## orthorhombic GeS, +1% biaxial strain in the (100) plane
rev-vdW-DF2 results
remark: doubtful
conduction-band effective mass: 0.27 m₀

## Cu3 S2 Se2 V1 (space group Cmm2), -2.4% biaxial strain in the (010) plane
PBEsol results
calculated band gap: 0.78 eV

## Nb1 O6 Sb1 Sr2 (space group Pmm2)
rev-vdW-DF2 results
density of states N(E) averaged over approximately E<sub>F</sub> ± 0.2 eV: 0.162 states/eV per atom

## As5 Dy1 V8 (space group Pmmn)
PBE results
lattice constant a: 3.339 angstrom
unit cell dimension b: 12.14 angstrom
cell parameter along the c axis: 10.78 angstrom

## Al7PAs6 (space group Imm2), +0.5% biaxial strain in the (001) plane
PBE results
strain energy E<sub>s</sub>: 0.353 meV per atom
average in-plane stress (tensile positive): 0.540 GPa

## Al2 As1 P1 (space group R3m), -0.5% biaxial strain in the (0001) plane
PBEsol results
relative change in the (0001) interplanar spacing: 0.277 %

## Cu4 Sc1 Y3 (space group Im-3m)
r2SCAN results
volume per atom: 19.8 Å³ per atom

## Cd1 Hg1 Te2 (space group P3m1), -3% uniaxial strain along [11-20]
LDA results
remark: without LO-TO splitting
highest Γ-point phonon frequency: 155 cm^-1

## InGaN2 (space group P-4m2)
PBEsol results
lattice constant a: 3.335 angstrom
cell parameter along the c axis: 4.777 angstrom
ρ<sub>calc</sub>: 6.645 g/cm^3
average nearest-neighbour interatomic distance: 2.014 angstrom

## hexagonal close-packed Y, -1.2% biaxial strain in the (0001) plane
PET-OMat-S (machine-learned potential) results
strain energy E<sub>s</sub>: 1.794 meV per atom
average in-plane stress (tensile positive): -0.734 GPa

## Bi2FeAlO6 (space group P4/mmm)
SCAN results
density of states N(E) averaged over approximately E<sub>F</sub> ± 0.2 eV: 0.130 states/eV per atom
spin polarization near the Fermi level: -28.47 %

## AlH3 (space group R-3c), +2% uniaxial strain along [0001]
PBE results
remark: doubtful
lattice constant a: 4.452 angstrom
expt.: unstrained AlH3 (R-3c): a = 4.449, c = 11.804 Å (powder)

## 2H-AlN, -1.5% uniaxial strain along [11-20]
HSE06 results
calculated minimum direct band gap: 5.670 eV
expt.: unstrained AlN (wurtzite, P63mc): band gap 6.2 eV (300 K, direct)

## InAlN2 (space group P3m1), +1.5% uniaxial strain along [1-100]
PBE+D3(BJ) results
calculated band gap: 0.96 eV
expt.: Al0.5In0.5N (alloy, wurtzite, P63mc): optical gap 2.56 eV (film, sputtered on sapphire, degenerate n-type 10^20-10^21 cm-3, Burstein-Moss shifted)

## Ge1 Pd4 Si3 (space group Pm), +1.2% biaxial strain in the (001) plane
WC results
density of states N(E) averaged over approximately E<sub>F</sub> ± 0.2 eV: 0.236 states/eV per atom

## Ge1 O4 Zr1 (space group R-3m), +1.2% shear strain between [1-100] and [0001]
r2SCAN results
average nearest-neighbour interatomic distance: 1.787 angstrom
minimum first-shell distance around O: 1.725 angstrom
maximum first-shell O–neighbour separation r<sub>max</sub>: 1.954 angstrom